DFT results

orthorhombic PVO4 (space group Cmcm), ferromagnetically ordered; LAK; net magnetic moment μ 0.3 μ_B/atom
Rh5Ni3 (space group Cmm2), lattice parameters set to Pt5Ni3 values; GGA-PBE; net magnetic moment μ 0.4 μ_B/atom
BaSr2Cr6O12 (space group P-6); r2SCAN meta-GGA; net magnetic moment μ 0.9 μ_B/atom
WMn (space group Cmmm), +3.38% shear strain between [100] and [001]; vdW-DF-cx; net magnetic moment μ 0.6 μ_B/atom
TiVO4 (space group P21/c), (001)-plane biaxial strain: -1.5%; WC; net magnetic moment μ 0.2 μ_B/atom
Fe5Co2MnNi2 (space group P4/mmm), at 6 GPa; r2SCAN meta-GGA; net magnetic moment μ 2.2 μ_B/atom
NiCr2Se4 (space group Fd-3m), -0.75% uniaxial strain along [001]; GGA-PBE (remark: doubtful); net magnetic moment μ 0.6 μ_B/atom
SrEu3O4 (space group Pm-3m), lattice parameters set to BaEu3O4 values; GGA-PBEsol; net magnetic moment μ 2.6 μ_B/atom
CoNiF4 (space group Cmmm); HSE06 hybrid DFT; net magnetic moment μ 0.2 μ_B/atom
VOF (space group P21/c); GGA-PBEsol; net magnetic moment μ 0.7 μ_B/atom
NaCl-type GdBi, (111)-plane biaxial strain: -0.8%; DFT-LDA; net magnetic moment μ 3.5 μ_B/atom
MnCoNi6 (space group Pmm2), +2% uniaxial deformation along [010]; GGA-PBEsol; net magnetic moment μ 1.1 μ_B/atom
CuF2 (space group Pbca); optB88-vdW; net magnetic moment μ 0.0 μ_B/atom
MnZnSe2 (space group C2/m), (001)-plane biaxial strain: -2%; GGA-PBEsol; net magnetic moment μ 0.0 μ_B/atom
NaMnAs (space group P4/nmm), +6.75% [110]/[001] shear strain; LDA+U; net magnetic moment μ 0.0 μ_B/atom
Y2MnC4 (space group Ibam); GGA-PBE; net magnetic moment μ 0.1 μ_B/atom
Mn3PtPdNi (space group Pmm2); GGA-PBE (remark: not the ground state); net magnetic moment μ 2.2 μ_B/atom
K2NiF4-type Sr2VO4, (110)-plane biaxial strain: -0.75%; vdW-DF-cx; net magnetic moment μ 0.1 μ_B/atom
D03 Fe3Si, lattice parameters set to Fe3Ga values; AM05; net magnetic moment μ 1.3 μ_B/atom; vs observed: unstrained Fe3Si (Fm-3m): net moment = 1.2 μB/atom (roughly)
Cr3B2Ge (space group P63/mmc); GGA-PBE; net magnetic moment μ 0.2 μ_B/atom
Ca2VRuO6 (space group P21/c); PBE+U; net magnetic moment μ 0.3 μ_B/atom
TaMnGa2 (space group Cmmm); r2SCAN meta-GGA; net magnetic moment μ 0.8 μ_B/atom
CoCrGe2 (space group P21), -1% uniaxial deformation along [001]; vdW-DF2; net magnetic moment μ 0.2 μ_B/atom
AgMnVO5 (space group Pmn21); r2SCAN meta-GGA; net magnetic moment μ 0.4 μ_B/atom
KCrOF3 (space group Pbam); r2SCAN meta-GGA; net magnetic moment μ 0.0 μ_B/atom
CoPdBr4, nanosheet; GGA-PBEsol; net magnetic moment μ 0.6 μ_B/atom
MnFeAlAs (space group P21); DFT-LDA; net magnetic moment μ 0.7 μ_B/atom
Nb2TiMoO8 (space group Cm); r2SCAN meta-GGA (remark: not the ground state); net magnetic moment μ 0.2 μ_B/atom
NiVAs2 (space group Pmn21); LDA (VWN); net magnetic moment μ 0.0 μ_B/atom
YBi2FeO6 (space group R3), lattice parameters set to LaBi2FeO6 values; PBE0; net magnetic moment μ 0.5 μ_B/atom
CaCu5-type YCo5, (0001) in-plane biaxial strain of +2.25%, no out-of-plane cell relaxation; GGA-PBE; net magnetic moment μ 1.2 μ_B/atom; vs observed: unstrained YCo5 (CaCu5 type, P6/mmm): saturation moment per atom = 1.37 μB (1.4 K)
Sb2RuCoO6 (space group P4mm), at 2 GPa; rev-vdW-DF2; net magnetic moment μ 0.2 μ_B/atom